{"formula": "Bi2O21S6", "sg": "P-1", "xc": "r2SCAN meta-GGA", "r2SCAN gap without the coupling [eV]": 5.01}
{"formula": "CdZnTe2", "sg": "P3m1", "xc": "r2SCAN meta-GGA", "r2SCAN gap without the coupling [eV]": 1.28}
{"formula": "K2CdSbH", "sg": "P21/m", "xc": "r2SCAN meta-GGA", "r2SCAN gap without the coupling [eV]": 1.23}
{"formula": "AlAs3Ca3", "sg": "Pnma", "xc": "r2SCAN meta-GGA", "r2SCAN gap without the coupling [eV]": 1.08}
{"formula": "C7H5N3O", "sg": "P21/c", "xc": "r2SCAN meta-GGA", "r2SCAN gap without the coupling [eV]": 2.64}
{"formula": "PdTe2O5", "sg": "C2/c", "xc": "r2SCAN meta-GGA", "r2SCAN gap without the coupling [eV]": 1.06}
{"formula": "KNaS3Zr", "sg": "C2/c", "xc": "r2SCAN meta-GGA", "r2SCAN gap without the coupling [eV]": 2.23}
{"formula": "BeCl3In", "sg": "C2/m", "xc": "r2SCAN meta-GGA", "r2SCAN gap without the coupling [eV]": 3.38}
{"formula": "BaMg2Sb2", "sg": "I4/mmm", "xc": "r2SCAN meta-GGA", "r2SCAN gap without the coupling [eV]": 0.71}
{"formula": "CuK2S4V", "sg": "Fddd", "xc": "r2SCAN meta-GGA", "r2SCAN gap without the coupling [eV]": 1.44}
{"formula": "Ca4GeI4", "sg": "C2/m", "xc": "r2SCAN meta-GGA", "r2SCAN gap without the coupling [eV]": 0.81}
{"formula": "ordered InSe0.5S0.5", "sg": "R3m", "xc": "r2SCAN meta-GGA", "r2SCAN gap without the coupling [eV]": 0.39}
{"formula": "Cs6O2BrCl", "sg": "R3", "xc": "r2SCAN meta-GGA", "r2SCAN gap without the coupling [eV]": 1.12}
{"formula": "AgBe2F6K", "sg": "C2/c", "xc": "r2SCAN meta-GGA", "r2SCAN gap without the coupling [eV]": 3.55}
{"formula": "F2GeS", "sg": "Pnna", "xc": "r2SCAN meta-GGA", "r2SCAN gap without the coupling [eV]": 3.46}
{"formula": "CsO3Sb", "sg": "R-3", "xc": "r2SCAN meta-GGA", "r2SCAN gap without the coupling [eV]": 3.41}
{"formula": "Cl8Na6Zn", "sg": "Fm-3m", "xc": "r2SCAN meta-GGA", "r2SCAN gap without the coupling [eV]": 5.06}
{"formula": "ordered Mg0.5Hg0.25Zn0.25Se", "sg": "I-42m", "xc": "r2SCAN meta-GGA", "r2SCAN gap without the coupling [eV]": 1.66}
{"formula": "IIrTe", "sg": "P2_1/m", "xc": "r2SCAN meta-GGA", "r2SCAN gap without the coupling [eV]": 0.86}
{"formula": "Br8CaSn3", "sg": "R-3m", "xc": "r2SCAN meta-GGA", "r2SCAN gap without the coupling [eV]": 2.56}
{"formula": "F18O8Pb7V4", "sg": "P2_1/c", "xc": "r2SCAN meta-GGA", "r2SCAN gap without the coupling [eV]": 2.59}
{"formula": "CaTiN2", "sg": "P4/nmm", "xc": "r2SCAN meta-GGA", "r2SCAN gap without the coupling [eV]": 1.18}
{"formula": "C12H12O6P2Pb", "sg": "C2/c", "xc": "r2SCAN meta-GGA", "r2SCAN gap without the coupling [eV]": 4.58}
{"formula": "FOTl3", "sg": "P2_1/m", "xc": "r2SCAN meta-GGA", "r2SCAN gap without the coupling [eV]": 0.81}
{"formula": "Zn3TeO6 (trizinc tellurate)", "sg": "R-3", "xc": "r2SCAN meta-GGA", "r2SCAN gap without the coupling [eV]": 2.12}
{"formula": "C15H14N2OS2", "sg": "P-1", "xc": "r2SCAN meta-GGA", "r2SCAN gap without the coupling [eV]": 2.23}
{"formula": "Rb2H7P3O9", "sg": "P-1", "xc": "r2SCAN meta-GGA", "r2SCAN gap without the coupling [eV]": 7.05}
{"formula": "monoclinic germanium monophosphide", "xc": "r2SCAN meta-GGA", "r2SCAN gap without the coupling [eV]": 0.74, "measured": "band gap 0.9 eV"}
{"formula": "marcasite-type osmium ditelluride", "xc": "r2SCAN meta-GGA", "r2SCAN gap without the coupling [eV]": 0.75}
{"formula": "C17H16N2O", "sg": "P1", "xc": "r2SCAN meta-GGA", "r2SCAN gap without the coupling [eV]": 4.09}
{"formula": "Br4Cl2PtTl2", "sg": "C2/m", "xc": "r2SCAN meta-GGA", "r2SCAN gap without the coupling [eV]": 1.32}
{"formula": "K2GaSb2", "sg": "Pnma", "xc": "r2SCAN meta-GGA", "r2SCAN gap without the coupling [eV]": 1.26}